Simulation summary

Q: What does r²SCAN give for hexagonal Hf4Ni3 (P6/mmm, #191) (cell parameters taken from Ta4Ni3)?
A: The near-Fermi-level density of states (DOS, window half-width ≈ 0.2 eV) is 0.607 states/eV per atom, the Hill shear modulus is 91.73 GPa, the Young's modulus (Voigt–Reuss–Hill average) is 242.8 GPa, the elastic modulus C11 is 387.6 GPa, the elastic modulus C12 is 156.4 GPa and the elastic modulus C13 is 144.5 GPa.

Q: What does mBEEF give for La2In2Ge2O (I4/mmm)?
A: The near-Fermi-level density of states (DOS, window half-width ≈ 0.2 eV) is 0.506 states/eV per atom.

Task: estimate the HSE06+D3(BJ) result for VTaCS2 (P3m1).
Answer: near-Fermi-level density of states (DOS, window half-width ≈ 0.2 eV) 0.229 states/eV per atom, Hill shear modulus 70.89 GPa, Young's modulus (Voigt–Reuss–Hill average) 172.2 GPa, elastic modulus C11 324.4 GPa, elastic modulus C12 70.57 GPa and elastic modulus C13 26.64 GPa

Task: estimate the r²SCAN result for NiGaSe2 (P-4m2) (at 3 GPa).
Answer: near-Fermi-level density of states (DOS, window half-width ≈ 0.2 eV) 0.643 states/eV per atom and Fermi-surface average of v_F 3.026 10⁵ m/s

Task: estimate the r2SCAN+SOC result for orthorhombic TiMo2Pt2Al4 (C222, #21) (P = 4 GPa).
Answer: near-Fermi-level density of states (DOS, window half-width ≈ 0.2 eV) 0.784 states/eV per atom

Task: estimate the WC result for AuSn (P4/mmm).
Answer: near-Fermi-level density of states (DOS, window half-width ≈ 0.2 eV) 0.433 states/eV per atom and Fermi-surface average of v_F 11.84 10⁵ m/s

Task: estimate the r²SCAN result for NbAg5 (P4/mmm).
Answer: near-Fermi-level density of states (DOS, window half-width ≈ 0.2 eV) 0.554 states/eV per atom

Task: estimate the SCAN+rVV10 result for L12 FePt3 (Pm-3m, #221) (+1.6% (001) biaxial strain, out-of-plane dimension fixed) (remark: not the ground state).
Answer: near-Fermi-level density of states (DOS, window half-width ≈ 0.2 eV) 0.809 states/eV per atom, Fermi-surface average of v_F 4.159 10⁵ m/s, spin polarization around the Fermi energy -18.72 %, maximum local spin moment 3.541 μ_B, elastic strain energy 12.10 meV atom⁻¹ and mean in-plane stress σ_∥ (positive = tensile) 8.756 GPa
When unstrained FePt3 (Pm-3m) is measured, the ordered moment is 3.3 μB (for Fe, neutron diffraction).

Task: estimate the PBEsol+SOC result for hexagonal Y2TiCu6 (P6/mmm, #191).
Answer: near-Fermi-level density of states (DOS, window half-width ≈ 0.2 eV) 0.841 states/eV per atom

Q: What does LDA give for trigonal V2Os (P-3m1, #164)?
A: The near-Fermi-level density of states (DOS, window half-width ≈ 0.2 eV) is 0.663 states/eV per atom and the Fermi-surface average of v_F is 4.745 10⁵ m/s.

Q: What does GGA-PBEsol give for monoclinic Ir2Cu (P2/m, #10)?
A: The near-Fermi-level density of states (DOS, window half-width ≈ 0.2 eV) is 1.166 states/eV per atom.

Task: estimate the r²SCAN result for Sc4Ir3 (R-3m).
Answer: near-Fermi-level density of states (DOS, window half-width ≈ 0.2 eV) 0.580 states/eV per atom

Task: estimate the GGA-PBEsol result for V2WAl (P42/mmc).
Answer: near-Fermi-level density of states (DOS, window half-width ≈ 0.2 eV) 1.138 states/eV per atom

Q: What does HSE06 give for cubic Mg7Sn (Fm-3m, #225) (+1% biaxial strain parallel to (001))?
A: The near-Fermi-level density of states (DOS, window half-width ≈ 0.2 eV) is 0.292 states/eV per atom.

Q: What does SCAN give for tetragonal SiPb (I-4m2, #119)?
A: The near-Fermi-level density of states (DOS, window half-width ≈ 0.2 eV) is 0.442 states/eV per atom and the Fermi-surface average of v_F is 12.37 10⁵ m/s.

Q: What does r²SCAN give for orthorhombic Lu2AuCu (Pmc21, #26)?
A: The near-Fermi-level density of states (DOS, window half-width ≈ 0.2 eV) is 0.700 states/eV per atom.

Task: estimate the GGA-PBEsol result for purple plague (AuAl2) (strained +1.5% in shear between [001] and [110]).
Answer: near-Fermi-level density of states (DOS, window half-width ≈ 0.2 eV) 0.304 states/eV per atom, Fermi-surface average of v_F 10.87 10⁵ m/s, elastic strain energy 0.465 meV atom⁻¹ and shearing stress 0.606 GPa

Task: estimate the AM05 result for tetragonal Pb4Sb2S (I4/mmm, #139).
Answer: near-Fermi-level density of states (DOS, window half-width ≈ 0.2 eV) 0.277 states/eV per atom

Q: What does GGA-PBEsol give for hexagonal Co5Al (P-62m, #189) (+1% biaxial strain parallel to (0001))?
A: The near-Fermi-level density of states (DOS, window half-width ≈ 0.2 eV) is 1.257 states/eV per atom, the spin polarization around the Fermi energy is -62.51 %, the maximum local spin moment is 1.405 μ_B, the magnetocrystalline anisotropy energy (positive for an easy axis) is 0.020 meV atom⁻¹, the magnetocrystalline anisotropy energy per unit volume (positive values favor an easy axis) is 0.297 MJ/m³ and the local orbital moment on the most magnetic species is 0.071 μ_B.

Task: estimate the WC result for trigonal Fe5Pb (P-3m1, #164) (moments aligned ferromagnetically).
Answer: near-Fermi-level density of states (DOS, window half-width ≈ 0.2 eV) 0.690 states/eV per atom, spin polarization around the Fermi energy -19.18 % and maximum local spin moment 2.420 μ_B

Q: What does HSE06 give for cubic BaCaTaNbO6 (F-43m, #216) (uniaxial strain ∥ [001]: +1%)?
A: The near-Fermi-level density of states (DOS, window half-width ≈ 0.2 eV) is 0.225 states/eV per atom, the elastic strain energy is 1.303 meV atom⁻¹ and the longitudinal stress in uniaxial tension (+) or compression (−) is 3.036 GPa.

Task: estimate the GGA-PBEsol result for Pb3Ge3Si2 (R3m).
Answer: near-Fermi-level density of states (DOS, window half-width ≈ 0.2 eV) 0.324 states/eV per atom

Q: What does GGA-PBEsol give for Au2AgCu2In2 (C2/m)?
A: The near-Fermi-level density of states (DOS, window half-width ≈ 0.2 eV) is 0.271 states/eV per atom.

Q: What does HSE06 give for Zr3AlC (Pm-3m)?
A: The near-Fermi-level density of states (DOS, window half-width ≈ 0.2 eV) is 0.329 states/eV per atom.